orthorhombic manganese(II) telluride (Cmc2_1), +1.6% [100] uniaxial strain
functional: DFT (PBEsol)
highest Γ-point phonon frequency of the simulation cell: 200.4 cm-1
max. atomic spin moment m_s: 4.131 μ_B
experimental value: MnTe (P63/mmc): ordered moment = 4.62 μB (for Mn, at 2 K, by neutron diffraction, on a single crystal)